First-principles data

- HIPbSe (P6_3mc): r2SCAN+rVV10 mean atomic volume 30.8 Å3/atom
- MnNbS5 (P2_1/m): r2SCAN+rVV10 mean atomic volume 19.2 Å3/atom
- S2Si (P2_1/c): r2SCAN+rVV10 mean atomic volume 24.4 Å3/atom [expt.: S2Si (I-42d): volume 21.34 Å³/atom (diffraction)]
- Ca(BF4)3 (P63/m): r2SCAN mean atomic volume 12.5 Å3/atom